Computed values

A15 V$_3$Si, uniaxial [110] strain of -1% / PBEsol / average volume per atom: 12.5 Å³/atom; vs measured: unstrained V3Si (Pm-3n): volume 13.24 Å³/atom (diffraction)
TiTaN [P4/mmm] / r2SCAN / electronic density of states near the Fermi level (within about 0.2 eV): 0.323 states/eV per atom / average Fermi velocity: 3.813 10⁵ m/s / direction-averaged Drude plasma frequency: 4.176 eV / in-plane Drude plasma frequency: 4.354 eV / intraband plasma frequency ω$_p$ (E ∥ c): 3.794 eV / product of resistivity and electron mean free path, averaged over directions: 14.94 10⁻¹⁶ Ω m²